DFT results

formula; space group; system; method; remark; volume [Å³/atom]; lab value
SiPS3; Pc; -; r²SCAN+rVV10; -; 23.3; -
Ba3Si6N2O12; P-3; uniaxial [1-100] strain of -1%; PET-MAD-S 1.6 (machine-learned potential); -; 13.7; -
SrCeO3; P3m1; -2% biaxial strain parallel to (0001); DFT (r2SCAN); -; 15.1; -
MoSb2; Pnnm; -0.8% biaxial strain parallel to (001); DFT-PBEsol; -; 22.6; -
WC-type NbN; P-6m2; -1.6% biaxial strain parallel to (10-10); PET-OMat-S (machine-learned potential); -; 10.9; unstrained NbN (P-6m2): volume = 10.44 Å³/atom (diffraction)
Ta4CN; P312; -1.6% biaxial strain in the (11-20) plane; DFT-PBEsol; -; 13.1; -
ordered Hf0.5Ti0.5WMo; Imm2; +2% biaxial strain parallel to (001); WC; -; 17.7; -
AuCuCd2Pb2; F222; -1.5% uniaxial strain along [001]; PET-OMAD-S (machine-learned potential); -; 21.7; -
OsRuB4; Pmm2; +2% biaxial strain in the (001) plane; DFT (r2SCAN); -; 9.3; -
rhombohedral BaTiO3; R3m; -4.5% uniaxial strain along [0001]; PW91; -; 13.0; unstrained BaTiO3 (R3m): volume = 12.85 Å³/atom (diffraction)
Na2H2BiI; Pm; -; DFT-PBEsol; -; 23.4; -
Mg2Bi2Te5; P-3m1; -; r²SCAN+rVV10; -; 34.6; -
ordered In0.75Ga0.25P0.5As0.5; Cm; +0.8% biaxial strain parallel to (010); MACE-MPA-0 (machine-learned potential); -; 26.8; -
zinc-blende SiGe; F-43m; -; DFT-PBEsol; -; 21.3; -
Li5PS4Cl2; Amm2; uniaxial [010] strain of -0.75%; DFT (LDA); -; 17.3; -
CsMgI3; P63/mmc; -; PET-OMat-S (machine-learned potential); -; 43.6; -
LiOH; P4/nmm; -0.8% uniaxial strain along [110]; r²SCAN+D3(BJ); -; 8.3; unstrained LiOH (P4/nmm): volume = 9.08 Å³/atom (diffraction)
ErScAuGa; F-43m; -; PET-OMat-S (machine-learned potential); -; 21.3; -
YRu3Si2; P6/mmm; -; MACE-MPA-0 (machine-learned potential); -; 16.3; -
CdMnTe2; Cm; -; MACE-MPA-0 (machine-learned potential); -; 34.9; -
PdPb2; I4/mcm; +0.5% biaxial strain parallel to (001); optB86b-vdW; -; 23.6; unstrained PdPb2 (I4/mcm): volume = 22.95 Å³/atom (diffraction)
EuGaAl3; I-4m2; +2% biaxial strain in the (001) plane; SevenNet-l3i5 (machine-learned potential); -; 21.9; -
HfVO4; Cmmm; uniaxial [100] strain of +1.6%; SevenNet-0 (machine-learned potential); -; 11.6; -
MnTaO2S2; Pm; at 8 GPa; SevenNet-0 (machine-learned potential); doubtful: it relaxed to a cell whose proportions differ from the given one's by over 8%; 13.7; -